First-principles data

- monoclinic Zr3C (C2/m, monoclinic): HSE06 hybrid DFT calculated energy gap 0.00 eV
- In4GaAs3Sb2 (R3m): r2SCAN meta-GGA calculated energy gap 0.00 eV
- Be3Mg3S5Te (P3m1): HSE06 hybrid DFT calculated energy gap 2.56 eV
- orthorhombic KNa2H3 (Immm, orthorhombic): RS-DDH+SOC calculated energy gap 5.47 eV
- cubic VRuCuZn (F-43m, cubic): HSE06 hybrid DFT calculated energy gap 0.00 eV
- tetragonal TiMoCN (P4mm, tetragonal): HSE06 hybrid DFT calculated energy gap 0.00 eV
- orthorhombic SrCa2SiCl2 (Immm, orthorhombic), fixed SrPb2SiCl2 cell: HLE17 calculated energy gap 0.53 eV
- monoclinic Sn2SSe3 (Pm, monoclinic): mTASK calculated energy gap 1.59 eV
- tetragonal Pt5Au (P4/mmm, tetragonal): SG4 calculated energy gap 0.00 eV
- orthorhombic SrAl2TeSe3 (Aem2, orthorhombic): r2SCAN meta-GGA calculated energy gap 2.91 eV
- orthorhombic Zn4SeTe3 (Amm2, orthorhombic): M06-HF calculated energy gap 6.88 eV
- hexagonal PtAuGa (P63/mmc, hexagonal), fixed PtNiGa cell: HSE06 hybrid DFT calculated energy gap 0.00 eV
- cubic trimanganese silicide (Pm-3n, cubic), fixed Mo3Si cell: HISS calculated energy gap 0.00 eV [experimental value: unstrained Mn3Si (Fm-3m): band gap = 0 eV (a metal, no gap)]
- orthorhombic BaSrMg2SiGe (Imm2, orthorhombic): HSE06 hybrid DFT calculated energy gap 0.00 eV
- In2Al3As5 (Imm2): HISS calculated energy gap 2.14 eV
- trigonal B3P2Sb (P3m1, trigonal): PBEsol+SOC (remark: doubtful: the gap is so narrow that the bands may be crossed or inverted) calculated energy gap 0.12 eV